HfSSe, 2D slab
functional: DFT-PBE
ionization potential: 5.9 eV

LaMn3Si2 (P6/mmm), on the lattice of LaOs3Si2
functional: DFT-PBEsol
remark: doubtful
density of states within about 0.2 eV of the Fermi level: 0.937 states/eV per atom

MnCoGe (P63/mmc)
functional: DFT (r2SCAN)
density of states within about 0.2 eV of the Fermi level: 0.391 states/eV per atom
spin polarisation near the Fermi level: -2.83 %
largest spin moment on one atom: 3.607 μB
expt.: ordered moment = 2.4 μB (hexagonal Ni2In-type, for Mn, NMR)

4H-ZnSe (P63mc), +3.6% biaxial strain in the (0001) plane
functional: Stillinger-Weber (force field)
volume: 24 Å³ per atom
expt.: unstrained ZnSe (F-43m): volume = 22.55 Å³/atom (diffraction)

ordered In0.5Al0.5As0.5Sb0.5 (Pmm2), on the lattice of GaAlAsSb
functional: HSE06+D3(BJ)
computed smallest direct gap: 1.272 eV

NiRh2Al5 (Pmm2)
functional: DFT (r2SCAN)
computed band gap: 0.0 eV

CsMnAs2Te7 (C2)
functional: vdW-DF-C09
net moment: 0.3 μB per atom

AuIn2Bi2 (I4mm)
functional: DFT (LDA)
computed band gap: 0.0 eV

ordered GaSe0.5S0.5 (P-6m2), +2% uniaxial strain along [1-100]
functional: PET-OMAD-S+D3(BJ) (machine-learned potential)
energy relative to the unstrained cell: 2.460 meV/atom
uniaxial stress, positive in tension: 1.808 GPa

In3Ga2AlP6 (P3m1)
functional: DFT-PBE
hole mass (harmonic mean over directions): 0.224 m_e

ZrTiNb2N4 (R3m), -2% biaxial strain in the (0001) plane
functional: DFT-PBEsol
density of states within about 0.2 eV of the Fermi level: 0.422 states/eV per atom
mean in-plane stress, positive in tension: -9.550 GPa

PbSnO2 (Cmc21)
functional: DFT (LDA)
hole mass (harmonic mean over directions): 1.337 m_e

MgY4ScFe2 (R-3m)
functional: MS2
density of states within about 0.2 eV of the Fermi level: 1.071 states/eV per atom
spin polarisation near the Fermi level: -29.38 %
largest spin moment on one atom: 2.676 μB

ordered In0.75Ga0.25Sb (R3m), +2.25% uniaxial strain along [0001]
functional: DFT-PBE
lattice constant a: 4.605 Å
lattice constant c: 92.41 Å
density: 5.290 g/cm³
mean distance to the nearest neighbour: 2.823 Å
shortest distance from In to its first shell of neighbours: 2.854 Å
longest distance from In to its first shell of neighbours: 2.906 Å

LaIn3 (Pm-3m)
functional: rSCAN
volume: 27 Å³ per atom

ThO2 (thorium dioxide) (Fm-3m), -1% biaxial strain in the (001) plane
functional: DFT-PBEsol
remark: doubtful
mean electron mass: 1.39 electron masses